We ran HSE03 on Si and found that its theoretical band-gap energy is 1.0 eV. When it is measured, the band gap is 1.17 eV (diamond cubic, 0 K, photoluminescence).